Simulation summary

Crystal	Symmetry	Case	Method	Result	expt.
Mn3Au5	Cmmm	at 6 GPa	r2SCAN+rVV10	V/N 15.9 Å^3/atom	-
La3Pt3InGaSn	Pm	-	HSE06	V/N 23.1 Å^3/atom	-
Sc3In2N5	Immm	+1.5% (100) biaxial strain	r²SCAN	maximum first-shell bond length around scandium 2.327 angstrom; relative change in the (100) interplanar spacing -0.714 %	-
Pb3Sb2O8	C2/m	-3% biaxial strain in the (001) plane	rev-vdW-DF2	me* 0.40 m_0	-
Pd12AuPb3	P4/mmm	-	r²SCAN	E_form -0.23 eV per atom	-
KNaTa2O6	Amm2	at 2.5 GPa	LDA	calculated smallest valence-to-conduction band gap at the same k-point 2.300 eV	-
Ta5Nb4	Fmmm	uniaxial [010] strain of -2.25%, laterally clamped	r²SCAN	calculated band gap 0.00 eV	-
CaCePd2As2	Pmma	-2.4% [001] uniaxial strain	PBEsol	net magnetic moment μ 0.04 μ_B/atom	-
C2H4S2	Pna21	-	rVV10	V/N 13.5 Å^3/atom	-
SrCu4P3	P4/mmm	-	rSCAN	mean density of states in a window of roughly ±0.2 eV centred on EF 0.279 states/eV per atom	-
C14H20CuF12N2O2	P2/c	-	r2SCAN+D3(BJ)	unit-cell parameter a 11.82 angstrom; lattice parameter b 6.802 angstrom; c-axis lattice parameter 13.99 angstrom; theoretical density 1.843 g/cm³; ⟨dNN⟩ 1.201 angstrom; conventional unit-cell parameter β 120.1 °	a = 12.078 Å (single crystal, 295 K, single-crystal X-ray diffraction, on the paper's own axes)
InGaAl3Sb5	R3m	R3m ordered phase, 29% dissimilar pairs	HSE06	calculated band gap 0.91 eV	-